BaAl2O4 (P6322): calculated and measured properties

Lattice constant c: calculated: DFT-HSE06 8.885 Å; DFT-r2SCAN 8.894 Å | measured: 8.79 Å (hexagonal P6_322)
Lattice constant a: calculated: DFT-r2SCAN 5.204 Å; DFT-HSE06 5.208 Å | measured: 5.22 Å (H2_8); 5.224 Å; 5.218 Å (hexagonal, subcell; superstructure doubles a, X-ray diffraction); 5.221 Å (hexagonal P6_322)
Volume: calculated: B1WC 14.58 Å³/atom; SevenNet-0+D3(BJ) (machine-learned potential) 15.08 Å³/atom; SevenNet-0 (machine-learned potential) 15.41 Å³/atom; DFT-r2SCAN 14.9 Å³/atom; DFT-HSE06 14.91 Å³/atom; B3LYP+SOC 15.27 Å³/atom; PBEsol+D3(BJ) 14.56 Å³/atom; r²SCAN+rVV10 14.74 Å³/atom; PET-MAD-S 1.6 (machine-learned potential) 14.88 Å³/atom; DFT (LDA) 14.35 Å³/atom; SOGGA11 15.69 Å³/atom; DFT-PBE 15.3 Å³/atom; DFT-PBEsol 14.75 Å³/atom; optPBE-vdW 15.3 Å³/atom | measured: 14.88 Å³/atom (diffraction)